DFT results

compound & space group & system & theory & remark & result & measured \\
\hline
BaNb2O6 & Pmma & - & r2SCANh & - & calculated direct band gap 3.77 eV; calculated band gap with SOC 3.15 eV; ρ 5.52 g/cc; ΔE vs. competing phases 36 meV atom⁻¹ & BaNb2O6 (C2221): band gap = 3.84 eV (powder, diffuse reflectance), band gap = 3.77 eV (powder, diffuse reflectance); BaNb2O6 (orthorhombic): density = 5.44 g/cm³ (298 K) \\
Ag2GeTe2Se & Cmc21 & interstitial C & the study of a defect (r2SCAN+rVV10, against HSE06's band edges) & - & formation energy of the defect with the Fermi level at mid-gap, under growth conditions that favour it 2.97 eV; interstitial E$_{f}$ at E$_{F}$ = E$_{g}$/2 (elemental chemical potential) 2.97 eV & - \\
Bi$_{2}$SiO$_{5}$ & #36 & - & DD-RSH-CAM with spin-orbit coupling & - & calculated difference between the lowest direct and fundamental band gaps (E$_{dir}$ − E$_{g}$) in DD-RSH-CAM 0.00 eV & - \\
Ga$_{5}$CoHf & #123 & - & r2SCAN & - & shear modulus 61 GPa; elastic modulus 157 GPa & - \\
TiSrO$_{3}$ & #161 & - & HSE06 & - & E$_{form}$ -3.3 eV atom⁻¹ & TiSrO3 (Pm-3m): formation enthalpy = -398.9 kcal/mol \\
Ga$_{3}$Co$_{2}$Lu$_{3}$ & #63 & - & r2SCAN+rVV10 & - & elongation of the equilibrium crystal shape 1.09; equilibrium morphology flatness 1.17; Wulff area fraction of the main facet family 21 %; weighted surface energy of the Wulff shape 1.64 J/m2; formation energy of a 5 nm nanoparticle -0.278 eV atom⁻¹; equilibrium crystal shape (ECS) sphericity Ψ 0.94 & - \\
RhNi$_{3}$Si$_{2}$ & #26 & - & r2SCAN & - & E$_{form}$ -0.6 eV atom⁻¹ & - \\
Zr$_{23}$HfN$_{12}$ & #25 & - & r2SCAN & - & mean atomic volume 16 Å3/atom & - \\
Al$_{2}$Ir$_{3}$Ta (102) surface & #123 & - & r2SCAN & - & vacuum work function 4.7 eV & - \\
CoHfSi & #62 & - & r2SCAN & - & calculated band-gap energy 0.0 eV & - \\
In$_{3}$ScS$_{6}$ & #141 & - & r2SCAN & - & clamped-ion permittivity ε$_{∞}$ computed with the r2SCAN functional 6.44 & - \\
Hf$_{16}$LuBa$_{15}$O$_{48}$ & #8 & - & r2SCAN0 & - & E$_{form}$ -3.7 eV atom⁻¹ & - \\
Hg$_{3}$LaCa$_{2}$ & #65 & - & r2SCAN & - & mean atomic volume 28 Å3/atom & - \\
BiO(CH$_{4}$N$_{2}$)(CH$_{4}$PO$_{3}$N$_{2}$)(CH$_{5}$PO$_{3}$N$_{2}$)$_{2}$(OH)$_{2}$ & #1 & - & HSE06+D3 & - & magnetic moment per atom 0.0 μB per atom & - \\
cubic CsSnBr3 & Pm-3m & - & r2SCAN+rVV10 & - & E$_{form}$ -1.4 eV atom⁻¹ & - \\
Zr6Ni7Al16 & Fm-3m & - & r2SCAN & −1.22 eV on another face & r²SCAN adsorption energy of H -1.53 eV & - \\